Calculated properties

1. PbSnSe2Te (No. 160), 2D sheet, 2 layers thick: r²SCAN+rVV10 cleavage energy 0.39 J/m2
2. 2H-MoTe2 (P63/mmc), sheet, 3 layers: HSE06@PBE theoretical smallest direct gap 1.550 eV; vs experimental value: MoTe2 (P63/mmc): smallest direct gap 1.06 eV (roughly, as the A exciton's energy, at an unstated temperature, by spectroscopic ellipsometry, on exfoliated multilayer flakes)
3. GaAlSiO5 (No. 7): PBE hole mass (harmonic mean over directions) 2.442 m_e
4. CdHgZnTe3 (No. 1), As substitutional on Te (site 1 of 6), sublattice concentration 1/18: PBEsol (remark: doubtful) substitution energy 1.03 eV
5. Zr3Tl (No. 223), Ga substitutional on Tl, sublattice concentration 1/8: PBEsol substitution energy -0.57 eV
6. CsRbH2 (No. 166), neutral Rb vacancy defect, simulation box of 28 atoms: PBEsol mean outward shift of the defect site's first shell of neighbours 0.355 Å, largest shift of a host atom 0.367 Å
7. Cd2P3I (C2/c), (001) surface, 11.1 Å film: SCAN ionization energy 5.11 eV
8. (11-20)-oriented GaAlAs2 surface (No. 156), film thickness 6.0 Å: PBE (remark: doubtful: it includes the strain energy of another functional's geometry) surface energy 0.60 J/m2
9. MnP-type NiSi (No. 62): LDA density of states within about 0.2 eV of the Fermi level 0.255 states/eV per atom
10. Nb2CAs MAX phase (P63/mmc): AM05 density of states within about 0.4 eV of the Fermi level 0.358 states/eV per atom
11. BN (No. 187), neutral B vacancy defect (site 2 of 2), simulation box of 36 atoms: B3LYP (remark: doubtful) net spin moment of the cell 0.497 μB, largest spin moment on one atom 0.056 μB
12. CoNi2Al3 (No. 11): MEAM (force field) (remark: doubtful: it relaxed to a cell whose proportions differ from the given one's by over 8%) volume 12.0 Å³/atom
13. fluorite CaF2, O substitutional on F, sublattice concentration 1/16: PBEsol (remark: doubtful) largest spin moment on one atom 0.792 μB
14. (010)-oriented brookite TiO2 surface, film thickness 13.8 Å: PBEsol ionization energy 7.79 eV; vs experimental value: TiO2 (anatase, I41/amd): ionisation energy 7.3 eV (valence band maximum relative to vacuum)
15. CoNiBr4 (No. 12), 2D sheet, 1L: PBE (remark: doubtful: it includes the strain energy of another functional's geometry) energy of formation -0.50 eV/atom
16. Sr2ZrTiO6 (No. 87): r²SCAN+D3(BJ)-ATM (remark: doubtful: the cell and its end members may not have kept one structure) energy of mixing from SrTiO3 and SrZrO3 in the I4/mcm structure 9.070 meV/atom
17. (010)-oriented MoGe2 surface (No. 62), film thickness 3.5 Å: PBE work function 4.44 eV
18. NiCuAl (No. 156): optB88-vdW density of states within about 0.4 eV of the Fermi level 0.581 states/eV per atom
19. zinc-blende ZnSe (F-43m), (110) surface, 11.9 Å film: HSE06@PBE theoretical band gap 2.74 eV; vs experimental value: ZnSe (F-43m): band gap 2.7 eV (p-type)
20. α-SnSe (Pnma), sheet, 3 layers: optB86b-vdW cleavage energy 0.55 J/m2
21. HfZrSn2Te8, 2D sheet: LDA work function 5.36 eV
22. hcp Ru, substitutional Au dopant, 2.78% Au doping: PBEsol density of states within about 0.4 eV of the Fermi level 0.795 states/eV per atom
23. IrO2 (P42/mnm): PBEsol energy of formation -0.89 eV/atom; vs experimental value: formation enthalpy -0.8297 eV/atom (298 K)
24. (110)-oriented CoNi2Cu surface (No. 99), film thickness 5.3 Å: EAM (force field) surface energy 1.83 J/m2